Computed values

Q: What does r2SCAN+rVV10 give for Zn2Pt4ScYSr2 in C222?
A: The formation energy from the elements is -0.9 eV atom⁻¹.

Task: estimate the PBEsol result for TiGeSi2O8 in Immm ((001)-plane biaxial strain: -1.6%).
Answer: volume 9 Å³/atom

Task: estimate the r2SCAN result for BaH2CdO2Cl2 in P3m1.
Answer: harmonic average of the effective mass of holes over crystal directions 2.854 m_0

Task: estimate the r2SCANh result for Zn3Hg3Se4Te2 in Cm.
Answer: volume 28 Å³/atom

Task: estimate the r2SCAN result for SrCdOSe in P63mc (remark: without LO-TO splitting).
Answer: ω_max(Γ) 528 cm⁻¹

Q: What does HSE06+BSE give for scheelite-type BaWO4 in I41/a (+1.2% shear strain between [110] and [001])?
A: The electron–hole binding energy of the lowest direct excitonic state is 2.078 eV, the first bright exciton energy EX is 4.723 eV and the 589 nm refractive index with excitonic contributions included is 1.915.
In the lab, unstrained BaWO4 (I41/a) shows a refractive index of 1.84.

Task: estimate the RPA@r2SCAN result for ordered Ba0.5Ca0.5TiO3 in R3.
Answer: ΔH_mix relative to CaTiO3 (R-3) and BaTiO3 (R-3) 6.174 meV atom⁻¹

Task: estimate the PBEsol result for Cu3Si2 in R-3m (shear strain of +2.25% between the [0001] and [1-100] directions) (remark: without LO-TO splitting).
Answer: ω_max(Γ) 343 cm⁻¹

Q: What does r2SCAN+D3(BJ) give for Hf2TiS5Se in Cm (+3% uniaxial strain along [100])?
A: The energy relative to the unstrained structure is 1.584 meV atom⁻¹ and the uniaxial tensile stress (negative in compression) is 0.720 GPa.

Task: estimate the PBEsol result for hcp Hf in P63/mmc ((10-10)-plane biaxial strain: -1%).
Answer: volume 21 Å³/atom
In the lab, unstrained Hf (P63/mmc) shows a volume of 22.35 Å³/atom (diffraction).

Q: What does HSE06 give for MoCrV10 in C2/m (remark: doubtful: it relaxed to a cell whose proportions differ from the given one's by over 8%)?
A: The formation energy from the elements is 0.0 eV atom⁻¹.

Task: estimate the r2SCAN result for Ag3Au2Mg3 in P-62m.
Answer: calculated energy band gap 0.0 eV